gamma-TeO2 (P212121), -1% uniaxial strain along [001] by SG4 => volume 15.0 Å³/atom; vs experiment: unstrained TeO2 (P212121): volume = 15.23 Å³/atom (diffraction)
GeAs2Te4 (R-3m, No. 166), -2% uniaxial deformation along [11-20] by r2SCAN+rVV10 => volume 27.6 Å³/atom